1. WSeS (tungsten sulfoselenide) (P-3m1, no. 164): HSE06@PBE computed E_g 1.3 eV [expt.: WSeS (P3m1): optical gap = 1.84 eV (film, 1 layer, photoluminescence band centre)]
2. YSi2TaO8 (I-4m2, no. 119), [100] axis strained by +2%, remaining dimensions unchanged: r²SCAN computed E_g 3.7 eV
3. K3Sb (potassium antimonide) (P63/mmc, no. 194): PBE+D3 computed E_g 0.5 eV [expt.: band gap = 1.1 eV (hexagonal, n-type photocathode)]
4. tetragonal BTO, -1.2% (110) biaxial strain: GW (G₀W₀@PBEsol) computed E_g 3.4 eV [expt.: unstrained BaTiO3 (tetragonal, P4mm): band gap = 3.3 eV]
5. ZrPtS2Se2, sheet, +3% uniaxial strain in its plane, at right angles to a shortest lattice vector, other dimensions held: HSE06@PBE computed E_g 1.2 eV
6. LaTiSi2 (lanthanum titanium silicide) (Pmn21, no. 31), -0.5% (001) biaxial strain: PBE computed E_g 0.0 eV
7. zinc-blende gallium nitride (F-43m, no. 216), at 3 GPa: GW (G₀W₀@LDA) computed E_g 2.9 eV [expt.: GaN (zincblende, F-43m) at ambient pressure: band gap = 3.3 eV (0 K, direct)]
8. Nb3TaC3Si (P3m1): LDA computed E_g 0.0 eV
9. VO2Br (P4/mmm), on the lattice of TaO2Br: PBEsol computed E_g 0.0 eV
10. Mg2SnSiN4 (I-4): r²SCAN computed E_g 2.6 eV
11. Nb5B6 (niobium boride) (Cmmm, no. 65): PBEsol computed E_g 0.0 eV
12. CoPd2NiGe4 (cobalt palladium nickel germanide) (Pm, no. 6), +2% (001) biaxial strain: AM05 computed E_g 0.0 eV
13. KBiHf2O6 (potassium bismuth hafnium oxide) (Pmm2, no. 25): HSE06@PBE computed E_g 4.9 eV
14. TiMoNb3Ru5 intermetallic (Pm, no. 6): r²SCAN computed E_g 0.0 eV
15. LaMnSi (lanthanum manganese silicide) (P4/nmm, no. 129), opposite spins on successive (110) layers: r²SCAN computed E_g 0.0 eV
16. Ga4Al2P5As (Pmm2, no. 25): PBE0@PBE computed E_g 2.8 eV